Formula, Symmetry, Method, Remark, Volume per atom [Å³ per atom], measured
SrBiO3, R-3, HSE06 hybrid DFT, -, 15.6, SrBiO3 (P21/c): volume = 15.38 Å³/atom (diffraction)
Sc2TiRh3, P4/mmm, r2SCAN meta-GGA, -, 16.1, -
ZnCN2, I-42d, HSE06 hybrid DFT, -, 13.5, "volume = 13.16 Å³/atom (293 K, diffraction)"
chalcopyrite ZnSnAs2, I-42d, DFT (PBEsol), -, 25.1, volume = 25.04 Å³/atom (diffraction)
As3Se2SCl3, R3, HSE06+D3(BJ), -, 22.5, -
HgMg2SeSTe, Cm, PET-OMat-S (machine-learned potential), -, 28.8, -
Zr4PtSi, P4/mcc, PET-MAD-S 1.6 (machine-learned potential), -, 20.1, -
PbSnSSe, C2/m, DFT (PBEsol), -, 25.8, -
delafossite AgAlO2, R-3m, PBEsol+D3(BJ), -, 10.7, AgAlO2 (P63/mmc): volume = 11.09 Å³/atom (diffraction)
Zn4SiGe3O12, Cm, r2SCAN meta-GGA, -, 13.0, -
Ti4Ru8SnGe3, Pm-3m, r2SCAN meta-GGA, -, 14.2, -
Sn6TeSe3S4, P1, DFT (PBEsol), -, 26.7, -
CaLa3Pt2Si2, Pm, r2SCAN meta-GGA, -, 25.5, -
WTa4Nb2, Cm, r2SCAN meta-GGA, -, 17.7, -
SrO, P63/mmc, r2SCAN meta-GGA, -, 20.3, SrO (Fm-3m): volume = 14.99 Å³/atom (diffraction)
TiCu2, Cmcm, EAM (force field), doubtful: it relaxed to a cell whose proportions differ from the given one's by over 8%, 13.9, -
Ge3ZnO4, Pm, rVV10, -, 16.1, -
chalcopyrite MgSiN2, I-42d, HSE06 hybrid DFT, -, 10.5, -
CaMgAg3AuIn2, Cm, r2SCAN meta-GGA, -, 20.2, -
TaCr5, Cmmm, DFT (PBEsol), -, 12.3, -
In2TeSe, P2/m, rev-vdW-DF2, -, 33.3, -
MoNi5, P-62m, PET-OMat-S (machine-learned potential), -, 11.5, -
BaAu2GaAl, I-4m2, r2SCAN+D3(BJ)-ATM+SOC, -, 22.6, -
Cu3Ag3Sn2Sb2, Pm, HSE06 hybrid DFT, -, 19.8, -
InGa3SbAs3, Pmm2, HSE06 hybrid DFT, doubtful: two programs disagree under PBEsol, 25.7, -
NiPdIr4Si4, C2/m, HISS, -, 13.6, -
Y3C, R-3m, r2SCAN+SOC, -, 25.8, -
Ba8As4SeS, F-43m, r2SCAN meta-GGA, -, 45.1, -
RuCo5Al6, Cmmm, DFT (PBEsol), -, 11.6, -
Fe3AlGe, R-3m, r2SCAN meta-GGA, doubtful, 13.7, -
Ni5As2, Ibam, r2SCAN+rVV10, -, 11.5, Ni5As2 (P63cm): volume = 12.02 Å³/atom (diffraction)
Fe2CoAuN, P4/mmm, r2SCAN meta-GGA, -, 11.6, -